When orthorhombic AgGe2As3 in No. 44 is calculated with hybrid DFT (HSE06), the theoretical bandgap energy is 0.0 eV. When O1-NiO2 is calculated with DD-r2SCANH, the theoretical bandgap energy is 2.4 eV. When tetragonal Mo4CrSi3 in No. 140 is calculated with GAM, the theoretical bandgap energy is 0.0 eV. We ran DFT (PBEsol) on InSnBi in I4mm and found that its theoretical bandgap energy is 0.0 eV. When tetragonal Ru3RhNiAl5 in No. 99 is calculated with hybrid DFT (HSE06), the theoretical bandgap energy is 0.0 eV. We ran hybrid DFT (HSE06) on trigonal Mo2PtS6 in No. 164 and found that its theoretical bandgap energy is 0.0 eV. We ran PBEsol+DMFT on trigonal LiAgVF6 in No. 149 (on the lattice of NaLiVF6) and found that its theoretical bandgap energy is 0.0 eV. We ran DD-RSH-CAM on C5H5BO4 in P21/c (+1.2% biaxial strain in the (001) plane) and found that its theoretical bandgap energy is 5.4 eV. When rhombohedral Sr3SiN3 in No. 148 is calculated with TASK, the theoretical bandgap energy is 0.6 eV. We ran WC on trigonal TaMoSi2C4 in No. 156 (at 2 GPa) and found that its theoretical bandgap energy is 0.0 eV. When orthorhombic W2MoCo3 in No. 25 (-1.2% biaxial strain in the (010) plane) is calculated with hybrid DFT (HSE06), the theoretical bandgap energy is 0.0 eV. We ran BLYP on Sc4AgNi2Zn in R-3m and found that its theoretical bandgap energy is 0.0 eV. We ran hybrid DFT (HSE06) on In5AlAs4Sb2 in Pmm2 (+3.6% shear strain between [010] and [100]) and found that its theoretical bandgap energy is 0.2 eV. When hexagonal CaGaAl in No. 194 (on the lattice of CaGaSn) is calculated with DFT (PBEsol), the theoretical bandgap energy is 0.0 eV. We ran DFT (LDA) on orthorhombic Mn4GaTl in No. 65 and found that its theoretical bandgap energy is 0.0 eV. We ran SOGGA on rhombohedral Cd2Zn3Se3Te2 in No. 160 and found that its theoretical bandgap energy is 0.0 eV. When triclinic C10H6S2 in No. 2 (on the lattice of C10H6Se2) is calculated with M05-2X, the theoretical bandgap energy is 5.7 eV. When V2RhPd in P4/mmm is calculated with hybrid DFT (HSE06), the theoretical bandgap energy is 0.0 eV. We ran evGW0@r2SCAN on rhombohedral Sc3IrO6 in No. 148 and found that its theoretical bandgap energy is 4.2 eV. When monoclinic HfAu4Cd in No. 12 (on the lattice of HfAu4Zn) is calculated with hybrid DFT (HSE06), the theoretical bandgap energy is 0.0 eV. We ran HISS on InNbO4 in P21212 and found that its theoretical bandgap energy is 4.6 eV. When rhombohedral Sc2SeTe2 in No. 160 (-1.2% biaxial strain in the (0001) plane) is calculated with OFR2, the theoretical bandgap energy is 0.4 eV. We ran hybrid DFT (HSE06) on monoclinic C14H24N2NiO15P4 in No. 15 (at 1.5 GPa) and found that its theoretical bandgap energy is 4.0 eV. We ran hybrid DFT (HSE06) on tetragonal Ca6SiGeO2 in No. 123 and found that its theoretical bandgap energy is 0.5 eV. When Ca6SiGeO2 (alloy, Pnma) is measured, the band gap is 0.84 eV (diffuse reflectance).